Computed values

Formula; Space group; Case; experimental value; Theory; Result
MgAlSiN3; P2_1; -; -; PBEsol, Reuss's bound at 300 K; B_R (300 K, PBEsol) 179 GPa
Al3BC; P6_3/mmc; -; -; DFT (PBE); "D_calc 2.81 g/cm³; energy relative to the most stable decomposition products -42 meV/atom; crystal binding energy relative to isolated atoms 4.98 eV per atom"
TlNO3; Pnma; -; TlNO3 (orthorhombic, Pnma): formation enthalpy = -242 kJ/mol (298 K); r2SCAN+rVV10; formation energy per atom -0.62 eV per atom
MgSnP2; Pna2_1; -; -; DFT (r2SCAN); formation energy per atom -0.41 eV per atom
WRe2Ni2Os; P2_1/m; -; -; DFT (r2SCAN); "D_calc 17.93 g/cm³; energy relative to the most stable decomposition products 86 meV/atom; crystal binding energy relative to isolated atoms 6.75 eV per atom; density of states at the Fermi level 0.62 per eV per atom"
FeVMoO7; P-1; -; -; DFT (r2SCAN); calculated energy gap 1.98 eV
Th3Mn2Co2Si4; I4mm; -; -; DFT (r2SCAN); formation energy per atom -0.64 eV per atom
RhO2H; Pnnm; -; -; r2SCAN+D4; calculated direct band gap 1.75 eV
NiAsS; Pca2_1; -; NiAsS (P213): volume = 15.28 Å³/atom (diffraction); DFT (PBE); volume per atom 15.5 Å³ per atom
Ba4Cu2InVO10; Fmm2; -; -; DFT (r2SCAN); "maximum local magnetic moment 0.52 Bohr magnetons; magnetisation μ_0M 0.00 T; energy advantage of parallel spin alignment over the best alternative arrangement -94 meV per magnetic atom"
Ag(OH)F; Cc; -; -; DFT (r2SCAN); formation energy per atom -0.93 eV per atom
Sr2GaTaO6; I4/m; -; -; hybrid DFT (HSE06); "calculated direct band gap 5.74 eV; D_calc 7.08 g/cm³; energy relative to the most stable decomposition products -15 meV/atom"
CsRh3SnS2; R-3m; -; -; DFT (r2SCAN); formation energy per atom -0.51 eV per atom
NaTiCl5; P1; -; -; DFT (r2SCAN); magnetic moment 0.00 μ_B/atom
NiWO4; P2/c; -; -; derived from a Pourbaix diagram (r2SCAN+U, with tabulated energies of ions and oxides); max. ΔG_pbx per Ni atom (pH 0, 1.23 to 1.8 V) 0.73 eV
LaRu4AlGe3; I4mm; -; -; DFT (r2SCAN); volume per atom 16.3 Å³ per atom
V5Mo3MnSn; Cm; -; -; DFT (PBE); "D_calc 8.21 g/cm³; energy relative to the most stable decomposition products 45 meV/atom; crystal binding energy relative to isolated atoms 5.37 eV per atom; density of states at the Fermi level 0.65 per eV per atom"
CeLuPaO6; Imm2; -; -; r2SCAN+U; formation energy per atom -3.97 eV per atom
CaF2; Pnma; -; CaF2 (Fm-3m): volume = 13.59 Å³/atom (diffraction); DFT (PBE); volume per atom 12.9 Å³ per atom
CaCuP; F-43m; -; CaCuP (hexagonal, planar Cu-P sheets, P63/mmc): band gap = 0.9 eV (film, optical transmission and reflection); hybrid DFT (HSE06); calculated energy gap 1.85 eV
InTa3O9; C2; -; -; hybrid DFT (HSE06); formation energy per atom -2.66 eV per atom
V4C2N; P21/m; -; -; DFT (r2SCAN); formation energy per atom -0.78 eV per atom
KV3Sb5; P6/mmm; no spin; -; DFT (r2SCAN); "D_calc 5.59 g/cm³; crystal binding energy relative to isolated atoms 3.36 eV per atom; density of states at the Fermi level 0.702 per eV per atom"
BaPb2Cl6; P3; -; -; G₀W₀@r2SCAN, before the exciton; calculated G0W0 band gap without excitonic effects 5.55 eV